First-principles data

- tetragonal InAlPAs [P-4m2, #115], Al_P (q = 0) center, 32-atom cell: HSE06 calculated maximum gap around the Fermi energy 0.743 eV, calculated energy gap between occupied and unoccupied states 0.000 eV
- trigonal Bi2Sb4SeTe8 [P3m1, #156]: r²SCAN+D3(BJ)-ATM calculated maximum gap around the Fermi energy 0.333 eV, calculated energy gap between occupied and unoccupied states 0.333 eV
- orthorhombic AgCNS [Pnnm, #58], vanadium atom occupying a silver lattice site, 1 in 8: HSE06 (remark: doubtful) calculated maximum gap around the Fermi energy 1.495 eV [measured: AgCNS (C2/c): band gap = 3.4 eV (powder, nanostructure, diffuse reflectance)]
- SiO2 [I-42d], Li substituting for Si, 6.25% Li: PBEsol calculated maximum gap around the Fermi energy 4.876 eV, calculated energy gap between occupied and unoccupied states 0.000 eV [measured: undoped SiO2 (quartz, P3121): band gap = 9.0 eV (approximate)]
- trigonal ScGa2Al3N6 [P3m1, #156], P_N center (site 4 of 6), 1 in 18: HSE06 calculated maximum gap around the Fermi energy 3.571 eV, calculated energy gap between occupied and unoccupied states 3.571 eV
- trigonal Cd2HgZn3Se6 [P3m1, #156]: mBEEF calculated maximum gap around the Fermi energy 0.723 eV, calculated energy gap between occupied and unoccupied states 0.723 eV
- rhombohedral MgPbF6 [R-3, #148], Bi_Pb center, 1 in 4: HSE06 calculated maximum gap around the Fermi energy 4.034 eV, calculated energy gap between occupied and unoccupied states 1.447 eV, net spin magnetic moment per cell 1 μB, largest single-site spin moment (m_max) 0.207 μB
- β-PbO2 [P42/mnm], Lu substituting for Pb, 25% Lu: HSE06 calculated maximum gap around the Fermi energy 0.535 eV, calculated energy gap between occupied and unoccupied states 0.000 eV, net spin magnetic moment per cell 1 μB, largest single-site spin moment (m_max) 0.295 μB [measured: undoped PbO2 (β, P42/mnm): optical gap = 1.7 eV]
- TlTaF6 [Fm-3m], Hf substituting for Ta, 1 in 4: DSH (remark: doubtful: the result may owe much to the strain of another method's geometry) calculated maximum gap around the Fermi energy 5.181 eV, calculated energy gap between occupied and unoccupied states 0.892 eV
- monoclinic Y2Zr2O7 [C2/m, #12], N_O center (4-fold site), 1 in 21: LDA calculated maximum gap around the Fermi energy 3.266 eV, calculated energy gap between occupied and unoccupied states 0.300 eV
- ilmenite NiTiO3 [R-3], Si substituting for Ni, 1 in 8: HSE06 (remark: not the ground state) calculated maximum gap around the Fermi energy 3.116 eV, calculated energy gap between occupied and unoccupied states 0.000 eV, net spin magnetic moment per cell 12 μB, largest single-site spin moment (m_max) 1.687 μB
- spinel Mg2GeO4, Cu_Ge center, 1 in 8: r²SCAN0 calculated maximum gap around the Fermi energy 3.546 eV, calculated energy gap between occupied and unoccupied states 3.016 eV, net spin magnetic moment per cell 3 μB, largest single-site spin moment (m_max) 1.201 μB [measured: Mg2GeO4 (spinel, Fd-3m): optical gap = 5.1 eV (film, spectroscopic ellipsometry)]
- orthorhombic AuI [Fddd, #70]: HSE12s calculated maximum gap around the Fermi energy 2.690 eV, calculated energy gap between occupied and unoccupied states 2.690 eV
- rhombohedral LaOH [R-3m, #166], Va_H (q = 0) center, 24-atom cell: DD-r²SCANH calculated maximum gap around the Fermi energy 2.676 eV, calculated energy gap between occupied and unoccupied states 1.951 eV, net spin magnetic moment per cell 1 μB, largest single-site spin moment (m_max) 0.043 μB
- Pb3SSe2 [P-1], P substituting for Se (site 1 of 2), 1 in 8: HSE06 calculated maximum gap around the Fermi energy 0.435 eV, calculated energy gap between occupied and unoccupied states 0.000 eV
- tetragonal MgAl2Se4 [P-42m, #111], P_Se center, 1 in 16: HSE12 calculated maximum gap around the Fermi energy 2.116 eV, calculated energy gap between occupied and unoccupied states 2.116 eV, net spin magnetic moment per cell 1 μB, largest single-site spin moment (m_max) 0.473 μB